Computed values

Formula; Space group; observed; Theory; V/N [Å^3/atom]
O9P2VZn2; No. 108; volume = 12.85 Å³/atom (293 K, diffraction); r²SCAN+U; 12.9
MoO6Y2; No. 113; MoO6Y2 (C2/c): volume = 12.70 Å³/atom (diffraction); r²SCAN+rVV10; 12.9
GaLiMn2; No. 225; -; r²SCAN; 14.3
F8GeIr; No. 7; -; r²SCAN+rVV10; 11.9
Pt2Se6SnV; No. 156; -; r²SCAN+rVV10; 21.8
MgO5Ta2; No. 12; -; r²SCAN; 10.4
Ga3N5W; No. 156; -; r²SCAN; 10.7
Cr3SiV2; No. 10; -; r²SCAN; 12.3
CoGa2Mn2; No. 139; -; r²SCAN; 13.3
HgTa4O11; Ima2; -; r²SCANh; 12.4
Al7C; No. 150; -; r²SCAN; 14.7
Fe16Hf3SbTi4; No. 215; -; r²SCAN; 13.9
O3PRb; No. 1; O3PRb (P21/c): volume = 16.50 Å³/atom (diffraction); r²SCAN; 17.1
Sn2GeO4; Pbam; -; r²SCAN+rVV10; 15.6
Co2O6ScY; No. 157; -; r²SCAN; 11.3
CFeO4Tl; No. 173; -; r²SCAN+U; 14.2